Simulation summary

Q: What does r2SCAN+rVV10 give for Sc₂TiCo₅B₂ (P4/mbm, #127)?
A: The largest atomic moment is 0.67 μB, the magnetisation is 0.02 T and the size of the spin polarisation at Fermi level is 2 %.

Q: What does r2SCAN meta-GGA give for V5Ge (P42/mmc) (remark: the magnetic order is undecided)?
A: The largest atomic moment is 0.10 μB, the magnetisation is 0.04 T, the size of the spin polarisation at Fermi level is 1 % and the lead of parallel spins over the best other order is 0.0 meV per magnetic atom.

Task: estimate the r2SCAN meta-GGA result for Fe₆CuInN₂ (Fm3̄m, #225) (remark: the magnetic order is undecided).
Answer: largest atomic moment 2.33 μB, magnetisation 1.48 T, size of the spin polarisation at Fermi level 81 % and lead of parallel spins over the best other order 1.6 meV per magnetic atom

Q: What does r2SCAN+rVV10 give for Na₂MnSnS₄ (C2, #5)?
A: The largest atomic moment is 4.19 μB, the magnetisation is 0.00 T and the lead of parallel spins over the best other order is -17 meV per magnetic atom.

Q: What does r2SCAN meta-GGA give for antiperovskite Ca₃GeN (remark: the magnetic order is undecided)?
A: The largest atomic moment is 0.30 μB, the magnetisation is 0.06 T, the size of the spin polarisation at Fermi level is 44 % and the lead of parallel spins over the best other order is 2 meV per magnetic atom.

Q: What does r2SCAN+U give for Cu₈Fe₂O₅(PO₄)₄ (C2/m, #12)?
A: The largest atomic moment is 4.01 μB, the magnetisation is 0.00 T and the lead of parallel spins over the best other order is -38 meV per magnetic atom.

Q: What does DFT (PBEsol) give for Sm3Co6Sn5 (Immm) (remark: 4f moments left out)?
A: The largest atomic moment is 1.22 μB, the magnetisation is 0.00 T, the size of the spin polarisation at Fermi level is 0.00 % and the lead of parallel spins over the best other order is -33 meV per magnetic atom.

Q: What does r2SCAN meta-GGA give for Rb₃Ag₂F₆ (C2/c, #15) (remark: the magnetic order is undecided)?
A: The largest atomic moment is 0.56 μB, the magnetisation is 0.06 T and the lead of parallel spins over the best other order is 0.0 meV per magnetic atom.

Q: What does r2SCAN meta-GGA give for tetragonal Fe₃B (I4̄, #82)?
A: The largest atomic moment is 2.65 μB, the magnetisation is 2.15 T, the size of the spin polarisation at Fermi level is 33 % and the lead of parallel spins over the best other order is 127 meV per magnetic atom.
As measured, it has a saturation magnetisation of 1.62 T (tetragonal, 298 K).

Q: What does r2SCAN meta-GGA give for Co₇Pd (P6̄m2, #187)?
A: The largest atomic moment is 1.99 μB, the magnetisation is 1.69 T, the size of the spin polarisation at Fermi level is 69 % and the lead of parallel spins over the best other order is 147 meV per magnetic atom.

Q: What does r2SCAN meta-GGA give for Ni₂PtGa (P4/mmm, #123)?
A: The largest atomic moment is 0.51 μB, the magnetisation is 0.22 T, the size of the spin polarisation at Fermi level is 55 % and the lead of parallel spins over the best other order is 37 meV per magnetic atom.

Q: What does r2SCAN meta-GGA give for NaMnTiTe4 (Pm) (remark: the magnetic order is undecided)?
A: The largest atomic moment is 4.07 μB, the magnetisation is 0.23 T, the size of the spin polarisation at Fermi level is 75 % and the lead of parallel spins over the best other order is 4 meV per magnetic atom.

Task: estimate the r2SCAN meta-GGA result for SmScSi (I4/mmm, #139) (remark: 4f moments left out).
Answer: largest atomic moment 0.24 μB, magnetisation 0.16 T, size of the spin polarisation at Fermi level 42 % and lead of parallel spins over the best other order 13 meV per magnetic atom

Task: estimate the r2SCAN meta-GGA result for cubic antiperovskite Ni₃CuN.
Answer: largest atomic moment 0.31 μB, magnetisation 0.23 T, size of the spin polarisation at Fermi level 43 % and lead of parallel spins over the best other order 9 meV per magnetic atom

Q: What does r2SCAN+U give for Ba₃Fe₂O₆ (I4/mmm, #139)?
A: The largest atomic moment is 3.72 μB, the magnetisation is 0.00 T and the lead of parallel spins over the best other order is -168 meV per magnetic atom.

Task: estimate the r2SCAN meta-GGA result for Sc₃MgIn₄ (I4/mmm, #139) (remark: the magnetic order is undecided).
Answer: largest atomic moment 0.38 μB, magnetisation 0.06 T, size of the spin polarisation at Fermi level 10 % and lead of parallel spins over the best other order 1 meV per magnetic atom

Q: What does r2SCAN meta-GGA give for BaMnTeO₆ (P3̄1c, #163)?
A: The largest atomic moment is 2.51 μB, the magnetisation is 0.00 T and the lead of parallel spins over the best other order is -3 meV per magnetic atom.

Task: estimate the HSE06 hybrid DFT result for Rb₂NaMnF₆ (I4/mmm, #139) (remark: the magnetic order is undecided).
Answer: largest atomic moment 3.29 μB, magnetisation 0.30 T and lead of parallel spins over the best other order 0.0 meV per magnetic atom

Task: estimate the r2SCAN+U result for Cu2Mg(PO4)2 (P1).
Answer: largest atomic moment 0.76 μB, magnetisation 0.00 T and lead of parallel spins over the best other order -4 meV per magnetic atom

Task: estimate the r2SCAN+U result for orthorhombic NH₄MnF₃ perovskite.
Answer: largest atomic moment 4.25 μB, magnetisation 0.00 T and lead of parallel spins over the best other order -26 meV per magnetic atom

Task: estimate the DFT (PBEsol) result for La₂YSb₂ (Pnma, #62) (remark: the magnetic order is undecided).
Answer: largest atomic moment 0.11 μB, magnetisation 0.05 T, size of the spin polarisation at Fermi level 16 % and lead of parallel spins over the best other order 2 meV per magnetic atom

Q: What does DFT (PBEsol) give for cubic FeGe?
A: The largest atomic moment is 1.09 μB, the magnetisation is 0.49 T, the size of the spin polarisation at Fermi level is 82 % and the lead of parallel spins over the best other order is 24 meV per magnetic atom.
When it is measured, the ordered moment is 1 μB (cubic B20, for Fe, quoted from earlier work) and the saturation moment per atom is 0.5 μB (B20, bulk, field-saturated helimagnet).

Q: What does r2SCAN+U give for Zn₃MnS₄ (P3m1, #156)?
A: The largest atomic moment is 4.24 μB, the magnetisation is 0.00 T and the lead of parallel spins over the best other order is -83 meV per magnetic atom.

Q: What does r2SCAN meta-GGA give for Ba₂PaO₄ (Pbam, #55) (remark: the magnetic order is undecided)?
A: The largest atomic moment is 0.23 μB and the magnetisation is 0.09 T.

Q: What does r2SCAN meta-GGA give for Mn₇InN₂ (P4/mmm, #123)?
A: The largest atomic moment is 4.05 μB, the magnetisation is 0.23 T, the size of the spin polarisation at Fermi level is 23 % and the lead of parallel spins over the best other order is -86 meV per magnetic atom.

Q: What does r2SCAN+U give for CuCo₂SiO₅ (C2/m, #12)?
A: The largest atomic moment is 2.60 μB, the magnetisation is 0.00 T and the lead of parallel spins over the best other order is -21 meV per magnetic atom.

Task: estimate the r2SCAN meta-GGA result for ZrTi₂Sb (Cmcm, #63).
Answer: largest atomic moment 0.71 μB, magnetisation 0.00 T, size of the spin polarisation at Fermi level 0.00 % and lead of parallel spins over the best other order -28 meV per magnetic atom

Q: What does r2SCAN+rVV10 give for La4GeP2 (Cmcm) (remark: the magnetic order is undecided)?
A: The largest atomic moment is 0.09 μB, the magnetisation is 0.04 T and the size of the spin polarisation at Fermi level is 12 %.

Q: What does r2SCAN meta-GGA give for CaCo2As2 (I4/mmm)?
A: The largest atomic moment is 0.86 μB, the magnetisation is 0.24 T, the size of the spin polarisation at Fermi level is 16 % and the lead of parallel spins over the best other order is 9 meV per magnetic atom.
When it is measured, the ordered moment is 0.37 μB (for Co, 10 K, saturation magnetisation).

Q: What does r2SCAN meta-GGA give for Sc₃Fe (Cmcm, #63)?
A: The largest atomic moment is 2.04 μB, the magnetisation is 0.00 T, the size of the spin polarisation at Fermi level is 0.00 % and the lead of parallel spins over the best other order is -55 meV per magnetic atom.

Q: What does r2SCAN meta-GGA give for Magnéli phase V₅O₉?
A: The largest atomic moment is 1.29 μB, the magnetisation is 0.58 T and the lead of parallel spins over the best other order is 18 meV per magnetic atom.

Task: estimate the HSE06 hybrid DFT result for CaMn₂F₁₀ (C2, #5).
Answer: largest atomic moment 2.40 μB, magnetisation 0.00 T and lead of parallel spins over the best other order -3 meV per magnetic atom